compound & symmetry & functional & result & experimental value \\
\hline
CsAg5Te3 & P42/mnm & rev-vdW-DF2 & V/N 27.1 Å^3/atom & volume 27.51 Å³/atom (diffraction) \\
rocksalt hafnium(III) nitride & - & rev-vdW-DF2 & second-order elastic constant C$_{33}$ 622 GPa; second-order elastic constant C$_{44}$ 115 GPa; second-order elastic constant C$_{66}$ 115 GPa & C44 150 GPa (295 K, neutron scattering) \\